Simulation summary

[PET-OMat-S (machine-learned potential)] NdAuSb2 (space group P4/nmm, no. 129): formation energy = -0.71 eV/atom
[HSE03] RuO2 (space group Pa-3): density of states within about 0.4 eV of the Fermi level = 0.319 states/eV per atom
[r2SCAN] CaMnOS (space group Cmc2_1, no. 36), (100) surface, slab thickness = 3.7 Å (remark: not the ground state; doubtful: the cells may differ in a second way, such as a distortion that only some of them made, so their differences needn't come from the stated change): surface energy = 0.80 J/m2
[HSE06] Heusler Co2MnGa: calculated band gap = 0.00 eV [lab value: band gap 0 eV (L2_1 full Heusler, metallic, no gap)]